First-principles data

Si2S3O [C2, No. 5] was studied in PET-OMAD-S (machine-learned potential), where its bulk modulus equals 28 GPa.

Ge5Si7 [P3m1, No. 156] was studied in PBEsol, where its formation energy per atom equals 0.0 eV atom⁻¹.

Within PBEsol, Nb2PdSi2 [Immm, No. 71] is found to have an elastic Debye temperature θD of 514.1 K.

BaIn2O4 [Fd-3m, No. 227] (under 6 GPa pressure) was studied in PBEsol, where its frequency of the lowest Γ-point optical mode (negative values denote imaginary frequencies) equals 89.32 1/cm, its direction-averaged optical dielectric constant equals 4.370, its orientationally averaged refractive index in the long-wavelength limit equals 2.091 and its Δn (ne − no) equals 0.000.

BaSr2CdTe4 [P2/m] was studied in r2SCAN (remark: doubtful), where its direction-averaged optical dielectric constant equals 6.744 and its orientationally averaged refractive index in the long-wavelength limit equals 2.597.

Within rVV10, VPt2S5Se [P3m1] is found to have a net magnetization of 0.1 Bohr magnetons per atom.

Co4AlIn2Ge [Pmmm, No. 47] (+3% biaxial strain parallel to (001)) was studied in r²SCAN+rVV10, where its average DOS within approximately ±0.2 eV of the Fermi level equals 0.453 states/eV per atom, its spin polarization ratio near the Fermi energy equals -6.76 %, its maximum spin magnetic moment on a single atom equals 0.978 Bohr magnetons, its elastic strain energy equals 19.66 meV/atom and its mean biaxial stress (tension positive) equals 7.309 GPa.

Within LDA, Sc2RuCo3 [R-3m] is found to have an average DOS within approximately ±0.2 eV of the Fermi level of 1.303 states/eV per atom and a maximum spin magnetic moment on a single atom of 0.016 Bohr magnetons.

Within r2SCAN, Ag2HgGeTeSSe2 [P1, No. 1] is found to have a formation energy per atom of -0.2 eV atom⁻¹.

Within LDA, PbZnS2 [Pmn2_1, No. 31] is found to have a formation energy per atom of -0.6 eV atom⁻¹.

CsTlTeSe4 [Cm, No. 8] was studied in LDA, where its formation energy per atom equals -0.4 eV atom⁻¹.

In experiments on FeSi (P213), the shear modulus is 116.5 GPa (ultrasonic interferometry with synchrotron X-rays) and the Young's modulus is 310 GPa. FeSi [Pm-3m] was studied in PBEsol, where its shear modulus (VRH average) equals 126.2 GPa, its E_Hill equals 326.0 GPa, its elastic modulus C11 equals 483.3 GPa, its elastic modulus C12 equals 150.0 GPa, its elastic modulus C44 equals 104.6 GPa and its νH equals 0.292.

HfTi5N6 [P-6m2] was studied in optB86b-vdW, where its formation energy per atom equals -1.9 eV atom⁻¹.

MgMnSn [P4/nmm] was studied in r2SCAN, where its frequency of the lowest Γ-point optical mode (negative values denote imaginary frequencies) equals 79.22 1/cm.

Measurements on BiSBr (SbSI type, Pnma) find a band gap of 1.88 eV. Within rVV10, bismuth sulfide bromide [P2_1/m, No. 11] is found to have a computed band gap of 1.2 eV.

Within PBEsol, SnTiGe2Te2 [P4mm, No. 99] (uniaxial strain ∥ [001]: +2.4%) is found to have a unit cell dimension a of 3.807 Å, a c-axis lattice parameter of 9.134 Å, a density of 7.112 g/cm³, a mean nearest-neighbour distance of 2.861 Å, a minimum first-shell distance around Sn of 3.032 Å and a maximum distance from Sn to its first-shell neighbors of 3.115 Å.